Calculated properties

We ran TPSS on Ti2NbVSi4 in No. 25 and found that its density of states within about 0.2 eV of the Fermi energy is 0.609 states/eV per atom.
We ran GGA-PBE on AlB2 in No. 191 (-4.5% biaxial strain in the (0001) plane) and found that its minimum optical phonon frequency ω_min at the Γ point (imaginary modes negative) is 333.6 cm^-1.
We ran GGA-PBEsol on Co2NiRh2CuAl6 in No. 25 and found that its mean atomic volume is 12 Å³/atom.
We ran PET-OMat-S (machine-learned potential) on Li2FeSiO4 in No. 38 and found that its Debye temperature derived from elastic moduli is 646.0 K.
When MnPtTe2 in No. 164 (+1.5% uniaxial strain along [11-20]) is calculated with MACE-MPA-0 (machine-learned potential), the elastic strain energy is -0.179 meV per atom and the applied uniaxial stress (σ > 0 for tension) is 0.042 GPa.
We ran GGA-PBE on CoPtGeSi in No. 6 and found that its E_f is -0.5 eV per atom.
When α-AuSe (started as C2/m (form 2)) is calculated with DFT-LDA (remark: doubtful: it includes the strain energy of another functional's geometry), the energy per atom referenced to form 1 in space group C2/m is 8.71 meV per atom.
We ran HSE06 hybrid DFT on a free-standing 2D crystal of GeSc2Te4 and found that its valence band maximum below the vacuum level is 5.5 eV.
When a sheet of Cd3ZnI8 is calculated with DFT-LDA, the valence band maximum below the vacuum level is 6.3 eV.
When CdZn3Te4 in No. 8 (at 12 GPa) is calculated with DFT-LDA, the mean atomic volume is 23 Å³/atom.
When Sn2CO6 in No. 21 is calculated with HSE06@PBE, the calculated smallest valence-to-conduction band gap at the same k-point is 3.415 eV.
In the lab, unstrained Se (P3221) shows a smallest direct gap of 1.95 eV (at an unstated temperature). When Se in No. 152 (+1% uniaxial strain along [0001]) is calculated with DFT-LDA (remark: doubtful: the gap is so narrow that the bands may be crossed or inverted), the calculated smallest valence-to-conduction band gap at the same k-point is 0.085 eV.
When PtCoNiSi6 in No. 44 is calculated with DFT-LDA, the mean atomic volume is 14 Å³/atom.
When rutile GeO2 in P42/mnm (-3.6% uniaxial strain along [001], other dimensions held) is calculated with PET-OMAD-S (machine-learned potential), the minimum optical phonon frequency ω_min at the Γ point (imaginary modes negative) is 99.07 cm^-1.
We ran PET-OMat-S (machine-learned potential) on 2H-CuAlO2 in P63/mmc and found that its minimum optical phonon frequency ω_min at the Γ point (imaginary modes negative) is 68.09 cm^-1.
When TaNbCN in P3m1 (on the lattice of TaMoCN) is calculated with r2SCAN meta-GGA, the calculated band gap Eg is 0.0 eV.
In the lab, BiMnO3 (monoclinic distorted perovskite, C2/c) at ambient pressure shows a saturation moment per atom of 0.72 μB (ceramic, 5 K, magnetometry). We ran DFT-LDA on BiMnO3 in P4mm (at 6 GPa) and found that its net magnetization is 0.7 μB/atom.
When NaBi in P4/mmm is calculated with PBE+D3, the mean atomic volume is 28 Å³/atom.
We ran GGA-PBEsol on SiGe5N8 in No. 82 (+1.5% biaxial strain in the (001) plane, other dimensions held) (remark: doubtful) and found that its directional harmonic mean hole mass ⟨1/mh*⟩⁻¹ is 1.465 m0 and its elastic strain energy is 5.957 meV per atom.
When TaRuCoAl in P4mm is calculated with GGA-PBEsol, the density of states within about 0.2 eV of the Fermi energy is 0.564 states/eV per atom and the average electron speed at the Fermi level is 2.839 10⁵ m/s.
We ran LAK on NbWMo2Se8 in No. 156 (remark: doubtful: it includes the strain energy of another functional's geometry) and found that its E_f is -0.6 eV per atom.
We ran PBE+D4 on monoclinic NaOH in No. 11 (+1% biaxial strain in the (001) plane) (remark: doubtful) and found that its directional harmonic mean hole mass ⟨1/mh*⟩⁻¹ is 1.362 m0.
We ran LDA (VWN) on WReO6 in P4/mmm and found that its density of states within about 0.2 eV of the Fermi energy is 0.165 states/eV per atom.
We ran r2SCAN meta-GGA on Hg2SSe in P3m1 (+2% uniaxial strain along [0001]) and found that its minimum optical phonon frequency ω_min at the Γ point (imaginary modes negative) is 19.97 cm^-1.
In experiments on HfO2 (P21/c), the volume is 11.53 Å³/atom (diffraction). We ran GGA-PBEsol on HfO2 in No. 152 and found that its mean atomic volume is 24 Å³/atom.
We ran r2SCAN meta-GGA on NaLiFe2F6 in No. 38 (spins alternating (100) planes) (remark: doubtful: it includes the strain energy of another functional's geometry) and found that its ΔE relative to the FM-initialized calculation is -12.41 meV per Fe atom.
We ran HSE06@PBE on SnPtS4 in No. 12 (-1.5% biaxial strain in the (001) plane) and found that its calculated smallest valence-to-conduction band gap at the same k-point is 2.064 eV.
We ran GGA-PBE on Li2FeTe2 in P-4m2 (+1% biaxial strain in the (001) plane) (remark: not the ground state; doubtful) and found that its density of states within about 0.2 eV of the Fermi energy is 0.829 states/eV per atom.
In the lab, unstrained Ga2O3 (C2/m) shows a volume of 10.44 Å³/atom (273 K, diffraction). We ran MACE-MPA-0 (machine-learned potential) on alpha-Ga2O3 in No. 167 (-0.8% biaxial strain in the (0001) plane) and found that its mean atomic volume is 10 Å³/atom.
We ran DFT-LDA on Ge2In2Te5 in No. 164 (remark: doubtful: it includes the strain energy of another functional's geometry) and found that its E_f is -0.1 eV per atom.
We ran HSE06 hybrid DFT on SnHfO3 in No. 148 (-3% biaxial strain in the (0001) plane) and found that its calculated smallest valence-to-conduction band gap at the same k-point is 3.943 eV.
When BaCrSb2 in No. 139 (at 6 GPa) is calculated with GGA-PBE, the density of states within about 0.2 eV of the Fermi energy is 0.689 states/eV per atom and the highest spin moment of any atom is 3.039 μB.